Simulation summary

When Zn2MoO4(TeO3) (P21) is calculated with PBE+U, the ΔH_f is -1.73 eV atom⁻¹.

When Sb2Se3 (Pnma) is measured, the formation enthalpy is -127.6 kJ/mol (orthorhombic, 298 K). When orthorhombic Sb2Se3 is calculated with BLYP (remark: it relaxed far from the starting structure), the ΔH_f is -0.23 eV atom⁻¹.

We ran PBE+D3 on KSi2P3 (C2/c) and found that its ΔH_f is -0.38 eV atom⁻¹.

We ran GGA-PBEsol on Heusler Ru2TiSn (Fm-3m) and found that its ΔH_f is -0.58 eV atom⁻¹.

As measured, V5O9 (P-1) has a formation enthalpy of -3380.4 kJ/mol (298 K). When Magnéli phase V5O9 is calculated with GGA-PBEsol, the ΔH_f is -2.43 eV atom⁻¹.

As measured, CoSe2 (Pa-3) has a formation enthalpy of -105.5 kJ/mol (298.15 K, selected mean of calorimetric and electrochemical cell values). We ran LDA on cubic CoSe2 and found that its ΔH_f is -0.41 eV atom⁻¹.

Experimentally, ZrB2 (P6/mmm) has a formation enthalpy of -322.6 kJ/mol (single crystal, 298.15 K, recommended value). When AlB2-type ZrB2 is calculated with vdW-DF3-opt2, the ΔH_f is -1.05 eV atom⁻¹.

Experiment gives Th3Si2 (P4/mbm) a formation enthalpy of -279.6 kJ/mol (298 K). We ran RPA on Th3Si2 (thorium silicide) (P4/mbm) (at the r²SCAN equilibrium geometry) and found that its ΔH_f is -0.73 eV atom⁻¹.

When Fe2O3 (R-3c) is measured, the formation enthalpy is -824.2 kJ/mol (α, 298 K). We ran PBE+D3 on α-Fe2O3 (R-3c) and found that its ΔH_f is -1.30 eV atom⁻¹.

When KAg2SbS4 (I-42m) is calculated with rev-vdW-DF2, the ΔH_f is -0.39 eV atom⁻¹.

When CuSO4·5H2O (P-1) is measured, the formation enthalpy is -2279.7 kJ/mol for CuSO4(H2O)5. We ran rev-vdW-DF2 on CuSO4·5H2O (P-1) and found that its ΔH_f is -1.07 eV atom⁻¹.

Measurements on NaF (Fm-3m) find a formation enthalpy of -574 kJ/mol (298 K). We ran r²SCAN on rock-salt NaF (Fm-3m) and found that its ΔH_f is -2.98 eV atom⁻¹.

When FeWO4 (P2/c) is measured, the formation enthalpy is -1184.5 kJ/mol (ferberite, 298.15 K). We ran MS2 on wolframite-type FeWO4 and found that its ΔH_f is -1.85 eV atom⁻¹.

When CsBa2SnS4Cl (P21/c) is calculated with r2SCAN+D3, the ΔH_f is -1.87 eV atom⁻¹.

Measurements on PtCu3 (Pm-3m) find a formation enthalpy of -43.2 kJ/mol. We ran r²SCAN on Cu3Au-type PtCu3 and found that its ΔH_f is -0.16 eV atom⁻¹.

Measurements on Ca3Al2Si3O12 (Ia-3d) find a formation enthalpy of -6640 kJ/mol (grossular, 298.15 K). When grossular (Ca3Al2Si3O12) is calculated with BEEF-vdW, the ΔH_f is -3.06 eV atom⁻¹.

We ran LAK on TbScO3 (terbium scandium oxide) (Pnma) and found that its ΔH_f is -3.85 eV atom⁻¹.

We ran B3LYP on alpha-Li3BO3 and found that its ΔH_f is -2.52 eV atom⁻¹.

Experiment gives TmAs (Fm-3m) a formation enthalpy of -72.8 kcal/mol (NaCl structure). We ran HSEsol on NaCl-type TmAs and found that its ΔH_f is -1.76 eV atom⁻¹.

When NaNbO3 (Pbcm) is measured, the formation enthalpy is -1315.9 kJ/mol, or -2.7277 eV/atom (298 K). We ran HSE06 on P-phase NaNbO3 (Pbcm) and found that its ΔH_f is -2.58 eV atom⁻¹.

When IrSi3 (iridium silicide) (P63mc) is calculated with LDA, the ΔH_f is 0.03 eV atom⁻¹.

When SrSn2Se4 (strontium tin selenide) (Fdd2) is calculated with vdW-DF2, the ΔH_f is -0.87 eV atom⁻¹.

We ran revPBE+D3 on MnPS3 (C2/m) (remark: D3 may have made this false) and found that its ΔH_f is -0.55 eV atom⁻¹.

As measured, Mn3Si (Fm-3m) has a formation enthalpy of -136.8 kJ/mol. We ran PET-OMat (a learned potential that was trained on PBE), at its own relaxed structure and not DFT's on D03 Mn3Si and found that its ΔH_f is -0.32 eV atom⁻¹.

Experimentally, CaFeSi2O6 (C2/c) has a formation enthalpy of -2838.8 kJ/mol, or -2.9422 eV/atom (hedenbergite, 298 K). We ran B3LYP on hedenbergite (CaFeSi2O6) and found that its ΔH_f is -2.89 eV atom⁻¹.

We ran r2SCAN+D4 on NdTe2 (neodymium telluride) (P4/nmm) and found that its ΔH_f is -1.49 eV atom⁻¹.

In the lab, CaTiO3 (Pnma) shows a formation enthalpy of -1661 kJ/mol (298 K, Kubaschewski's thermochemical tables). We ran PET-OMat (a learned potential that was trained on PBE), at its own relaxed structure and not DFT's on cubic CaTiO3 (Pm-3m) and found that its ΔH_f is -3.07 eV atom⁻¹.

Experiment gives FeTiO3 (R-3) a formation enthalpy of -2.5537 eV/atom (ilmenite, 298 K, internally consistent dataset, optimised value). We ran revTPSS on ilmenite FeTiO3 (R-3) and found that its ΔH_f is -2.23 eV atom⁻¹.

We ran r2SCAN+D4 on TiNiSb (titanium nickel antimonide) (F-43m) and found that its ΔH_f is -0.57 eV atom⁻¹.

When LaNi (Cmcm) is measured, the formation enthalpy is -49.6 kJ/mol (CrB type). We ran r²SCAN on intermetallic LaNi (Cmcm) and found that its ΔH_f is -0.27 eV atom⁻¹.

Experiment gives TaC (Fm-3m) a formation enthalpy of -144.1 kJ/mol (compiled thermochemical value). When rock-salt TaC (Fm-3m) is calculated with r2SCAN+rVV10, the ΔH_f is -0.72 eV atom⁻¹.

When InSb2S4Cl (C2/m) is calculated with HSE06, the ΔH_f is -0.52 eV atom⁻¹.